Computed values

Compound; Symmetry; System; Method; Remark; Result; lab value
CdLu2Li2Te5; No. 156; -; HSE06 hybrid DFT; -; calculated band-gap energy 1.72 eV; -
PbMgC2O6; No. 167; -; r2SCAN meta-GGA; -; enthalpy of formation -1.85 eV per atom; -
VLiO2F; No. 9; -; r²SCAN+rVV10; -; "ρ_calc 3.82 g/cm^3; energy relative to competing phases 102 meV/atom; energy of cohesion 5.41 eV per atom; N(EF) 0.17 per eV per atom"; -
Ta6CoC3S6; No. 12; -; r2SCAN meta-GGA; -; "highest magnetic moment on any atom 1.79 Bohr magnetons; magnetisation μ0M 0.00 T; magnitude of the spin polarisation P at the Fermi energy 0.0 %; lowest energy among non-FM spin configurations, referenced to FM -6 meV per magnetic atom"; -
Al3LaLi; No. 119; -; DFT (PBE); -; mean atomic volume 21.5 Å³/atom; -
Ti2HgB2F2; P-3m1; -; r²SCAN+rVV10; -; net magnetic moment μ 0.00 μB per atom; -
SnCdTl2Se4; No. 121; -; r2SCAN meta-GGA; -; net magnetic moment μ 0.00 μB per atom; -
rocksalt barium selenide; -; -; HSEsol; -; calculated band-gap energy 2.67 eV; band gap = 3.42 eV (NaCl type, single crystal, 2 K, indirect, X conduction band to Γ valence band)
SnS2O7; P21; -; DFT (PBE); -; enthalpy of formation -1.27 eV per atom; -
Ru2LaP2; No. 139; -; r2SCAN meta-GGA; -; "ρ_calc 7.53 g/cm^3; energy relative to competing phases -87 meV/atom; energy of cohesion 5.81 eV per atom; N(EF) 0.54 per eV per atom"; -
CoBa2SbO6; No. 99; -; HSE06 hybrid DFT; -; "highest magnetic moment on any atom 2.88 Bohr magnetons; magnetisation μ0M 0.00 T; lowest energy among non-FM spin configurations, referenced to FM -91 meV per magnetic atom"; -
Ag3Sb; No. 139; -; r2SCAN meta-GGA; -; enthalpy of formation 0.05 eV per atom; Ag3Sb (Pmm2): formation enthalpy = -0.5199 kJ/mol (powder, EMF)
GaPtTi; No. 194; -; r2SCAN meta-GGA; -; "highest magnetic moment on any atom 0.64 Bohr magnetons; magnetisation μ0M 0.00 T; magnitude of the spin polarisation P at the Fermi energy 0.0 %; lowest energy among non-FM spin configurations, referenced to FM -6 meV per magnetic atom"; -
Ag4P2O7; No. 8; -; r2SCAN meta-GGA; -; net magnetic moment μ 0.00 μB per atom; -
Al2BeCo3; No. 164; -; r2SCAN meta-GGA; -; mean atomic volume 10.4 Å³/atom; -
MoP; P-6m2; -; DFT (PBE); -; enthalpy of formation -0.69 eV per atom; -
lithium hydrosulfide; No. 5; -; r2SCAN meta-GGA; -; enthalpy of formation -0.85 eV per atom; LiHS (phase not stated): formation enthalpy = -254.4 kJ/mol
TiGdSi; No. 129; -; r2SCAN meta-GGA; -; bulk modulus K 87 GPa; -
Pt3Cs2S4; No. 69; -; r2SCAN meta-GGA; -; "ρ_calc 6.59 g/cm^3; energy relative to competing phases -29 meV/atom; energy of cohesion 4.25 eV per atom"; -
Ni13Li5O18; No. 141; -; r²SCAN+U; the magnetic order is undecided; net magnetic moment μ 0.21 μB per atom; -
Ir2BaB2; No. 139; -; r2SCAN meta-GGA; -; "shear modulus G 67 GPa; Young's modulus 167 GPa"; -
Au4MgSc; No. 123; -; r2SCAN meta-GGA; -; mean atomic volume 18.0 Å³/atom; -
GaLiB2O5; No. 33; -; r2SCAN meta-GGA; -; enthalpy of formation -2.41 eV per atom; -
IrCeSi; No. 62; -; r2SCAN meta-GGA; -; lowest energy among non-FM spin configurations, referenced to FM -7 meV per magnetic atom; -
NiWB; No. 63; (010) surface, spin polarization neglected; r2SCAN meta-GGA; -; surface energy σ 3.00 J m⁻²; -
MnHg7O2; C2/m; -; r2SCAN meta-GGA; -; mean atomic volume 20.5 Å³/atom; -
Ni2Y3; No. 65; spin polarization neglected; r2SCAN meta-GGA; -; "ρ_calc 5.60 g/cm^3; energy of cohesion 4.60 eV per atom; N(EF) 1.05 per eV per atom"; Ni2Y3 (P41212): density = 5.52 g/cm³ (X-ray density, X-ray diffraction)
hafnium dichloride; No. 160; -; HSE06 hybrid DFT; -; calculated band-gap energy 1.42 eV; -
GaZnLa; No. 62; -; DFT-LDA; -; mean atomic volume 20.8 Å³/atom; -
Cd2Hf9Mg4Li3; No. 146; -; r2SCAN meta-GGA; -; calculated band-gap energy 0.00 eV; -
Nb2Fe5O12; No. 1; -; r²SCAN+U; -; calculated band-gap energy 0.75 eV; -
double perovskite WCaSr2O6; No. 14; -; HSE06 hybrid DFT; -; net magnetic moment μ 0.00 μB per atom; -